GGA-PBE gives KFe2As2 (I4/mmm, no. 139) a D_calc of 5.005 g/cm³, a mean nearest-neighbour distance of 2.562 angstrom, a lattice parameter along the a axis of 3.734 angstrom, a lattice parameter c of 14.31 angstrom and a mean bond length between the K site and its 22 nearest neighbours of 3.839 angstrom. As measured, it has a = 3.841, c = 13.837 Å (ThCr2Si2-type tetragonal (122-type), powder).